Computed values

According to PBE, tetragonal Ru$_2$Cu$_3$Al$_5$ [P4/mmm, #123] has an a of 3.060 angstrom and a c-axis lattice parameter of 14.40 angstrom.
According to PBEsol, hexagonal AuScO$_2$ [P6$_3$/mmc, #194] has an a of 3.213 angstrom, a c-axis lattice parameter of 12.13 angstrom, a density of 8.391 g/cc, an average nearest-neighbour interatomic distance of 2.053 angstrom and a shortest nearest-neighbor distance of 2.036 angstrom.
As measured, Ni2MnGa (I4/mmm) has a = 3.852, c = 6.58 Å (non-modulated tetragonal martensite). As measured, Ni2MnGa (L21, Fm-3m) has a density of 8.09 g/cm³ (powder, X-ray density from cell 5.835 A, X-ray diffraction). At the PBE level, tetragonal Ni$_2$MnGa [I4/mmm, #139] shows an a of 3.814 angstrom, a c-axis lattice parameter of 6.726 angstrom, a density of 8.215 g/cc, an average nearest-neighbour interatomic distance of 2.543 angstrom and a shortest nearest-neighbor distance of 2.543 angstrom.
At the r2SCAN level, Se substituting for As in In2PAs [Pmn21] (1 in 8) shows an a of 4.259 angstrom, a cell parameter along the b axis of 7.408 angstrom, a c-axis lattice parameter of 6.943 angstrom, a doped-site bond distance d$_{avg}$, averaged over the 4 nearest neighbours of 2.744 angstrom and a relative change in volume per atom of 1.214 %.
At the r2SCAN level, aluminum on the silicon site (site 1 of 3) in monoclinic ordered Sn$_{1.5}$Si$_{1.5}$N$_4$ [Pm, #6] (1 in 6) shows an a of 8.261 angstrom, a cell parameter along the b axis of 3.153 angstrom, a c-axis lattice parameter of 8.090 angstrom, a doped-site bond distance d$_{avg}$, averaged over the 4 nearest neighbours of 1.858 angstrom and a relative change in volume per atom of 0.254 %.
At the PBE level, TaNb6P7 [P-6m2] shows an a of 3.323 angstrom and a c-axis lattice parameter of 23.41 angstrom.
At the PBEsol level, LiAg2Zn [Fm-3m] shows an a of 6.207 angstrom, a density of 8.001 g/cc, an average nearest-neighbour interatomic distance of 2.688 angstrom and an average distance from Zn to its 8 nearest neighbors of 2.688 angstrom.
Experiment gives MgTi2O5 (Cmcm) a = 3.745, b = 9.749, c = 9.991 Å (powder XRD, on the paper's own axes) and a density of 3.66 g/cm³ (theoretical full density). At the LDA level, karrooite (MgTi$_2$O$_5$) [Cmcm, #63] shows an a of 3.703 angstrom, a cell parameter along the b axis of 9.627 angstrom, a c-axis lattice parameter of 9.883 angstrom, a density of 3.771 g/cc, an average nearest-neighbour interatomic distance of 1.875 angstrom and a shortest nearest-neighbor distance of 1.799 angstrom.
According to r2SCAN, phosphorus on the oxygen site in trigonal Hf$_6$O [P$\bar{3}$1c, #163] (1 in 6) has an a of 5.572 angstrom, a c-axis lattice parameter of 10.33 angstrom, a doped-site bond distance d$_{avg}$, averaged over the 6 nearest neighbours of 2.461 angstrom and a relative change in volume per atom of 2.155 %.
According to PBEsol, phosphorus on the sulfur site (next to 3 Cd and 1 Zn) in trigonal ordered Cd$_{0.5}$Zn$_{0.5}$S$_{0.75}$Se$_{0.25}$ [P3m1, #156] (8.33% P) has an a of 3.980 angstrom, a c-axis lattice parameter of 13.27 angstrom, a doped-site bond distance d$_{avg}$, averaged over the 4 nearest neighbours of 2.423 angstrom and a relative change in volume per atom of -0.068 %.
As measured, PdTe2 (Cd(OH)2 (C6) type, P-3m1) has a density of 8.3 g/cm³ (single crystal, X-ray density). According to PBE, cubic PdTe$_2$ [Pa$\bar{3}$, #205] has an a of 6.686 angstrom, a density of 8.037 g/cc, an average nearest-neighbour interatomic distance of 2.764 angstrom and a shortest nearest-neighbor distance of 2.764 angstrom.
According to r2SCAN, nitrogen on the carbon site in orthorhombic Si$_2$CGe [Pmm2, #25] (1 in 8) has an a of 3.230 angstrom, a cell parameter along the b axis of 3.715 angstrom, a c-axis lattice parameter of 5.132 angstrom, a doped-site bond distance d$_{avg}$, averaged over the 4 nearest neighbours of 2.036 angstrom and a relative change in volume per atom of -0.820 %.
At the PBEsol level, monoclinic RuVO$_4$ [P2$_1$/c, #14] shows an a of 4.786 angstrom, a cell parameter along the b axis of 4.768 angstrom, a c-axis lattice parameter of 4.778 angstrom, a density of 6.580 g/cc, an average nearest-neighbour interatomic distance of 1.929 angstrom and a conventional unit-cell parameter β of 90.47 deg.
According to PBE, Ru5Rh [Pmm2] has an a of 2.722 angstrom, a cell parameter along the b axis of 12.89 angstrom and a c-axis lattice parameter of 4.719 angstrom.
At the rev-vdW-DF2 level, monoclinic Ge$_2$BiSb$_3$Te$_8$ [Pm, #6] shows an a of 7.461 angstrom, a cell parameter along the b axis of 4.297 angstrom, a c-axis lattice parameter of 14.00 angstrom, a density of 6.542 g/cc, an average nearest-neighbour interatomic distance of 2.997 angstrom and a conventional unit-cell parameter β of 100.3 deg.
According to PBE+D3(BJ), indium on the molybdenum site (site 4 of 4) in monoclinic ordered MoSe$_{0.75}$Te$_{1.25}$ [Pm, #6] (25% In) has an a of 6.190 angstrom, a cell parameter along the b axis of 3.383 angstrom, a c-axis lattice parameter of 13.43 angstrom, a doped-site bond distance d$_{avg}$, averaged over the 8 nearest neighbours of 2.953 angstrom and a relative change in volume per atom of 4.231 %.
According to r2SCAN, tin on the antimony site (4-fold site) in monoclinic ordered In$_{0.75}$Ga$_{0.25}$As$_{0.5}$Sb$_{0.5}$ [Pm, #6] (25% Sn) has an a of 6.278 angstrom, a cell parameter along the b axis of 5.624 angstrom, a c-axis lattice parameter of 6.325 angstrom, a doped-site bond distance d$_{avg}$, averaged over the 4 nearest neighbours of 2.889 angstrom and a relative change in volume per atom of -0.312 %.
According to r2SCAN, chlorine on the carbon site (next to 5 Ta) in hexagonal ordered Ta$_{0.75}$Nb$_{0.25}$C [P$\bar{6}$m2, #187] (1 in 16) has an a of 3.748 angstrom, a c-axis lattice parameter of 8.935 angstrom, a doped-site bond distance d$_{avg}$, averaged over the 5 nearest neighbours of 2.575 angstrom and a relative change in volume per atom of 3.655 %.
According to PBE+D3(BJ), rhenium on the molybdenum site in hexagonal TaMoS$_4$ [P$\bar{6}$m2, #187] (under -1.2% of biaxial strain in the (0001) plane, 1 in 4) has an a of 3.188 angstrom, a c-axis lattice parameter of 11.87 angstrom, a doped-site bond distance d$_{avg}$, averaged over the 6 nearest neighbours of 2.395 angstrom and a relative change in volume per atom of -1.458 %.
According to PBE, rhombohedral TaNbCN [R3m, #160] has an a of 3.153 angstrom, a c-axis lattice parameter of 15.51 angstrom, a density of 11.19 g/cc, an average nearest-neighbour interatomic distance of 2.195 angstrom and a shortest nearest-neighbor distance of 2.168 angstrom.
According to PBE, tellurium on the phosphorus site (next to 3 Li and 6 Mg) in hexagonal MgLiP [P$\bar{6}$2m, #189] (16.7% Te) has an a of 6.688 angstrom, a c-axis lattice parameter of 3.950 angstrom, a doped-site bond distance d$_{avg}$, averaged over the 9 nearest neighbours of 2.905 angstrom and a relative change in volume per atom of 6.910 %.
At the PBE level, zincblende InBi shows an a of 6.854 angstrom, a density of 6.681 g/cc, an average nearest-neighbour interatomic distance of 2.968 angstrom and a shortest nearest-neighbor distance of 2.968 angstrom.
At the PBEsol level, phosphorus on the silicon site (site 4 of 8) in orthorhombic ordered Ge$_{0.0625}$Si$_{0.9375}$ [Amm2, #38] (1 in 30) shows an a of 7.700 angstrom, a cell parameter along the b axis of 7.701 angstrom, a c-axis lattice parameter of 10.82 angstrom, a doped-site bond distance d$_{avg}$, averaged over the 4 nearest neighbours of 2.346 angstrom and a relative change in volume per atom of -0.796 %.
According to r2SCAN, sulfur on the phosphorus site in rhombohedral Al$_2$NP [R$\bar{3}$m, #166] (1 in 7) has an a of 3.181 angstrom, a c-axis lattice parameter of 16.24 angstrom, a doped-site bond distance d$_{avg}$, averaged over the 6 nearest neighbours of 2.437 angstrom and a relative change in volume per atom of 0.501 %.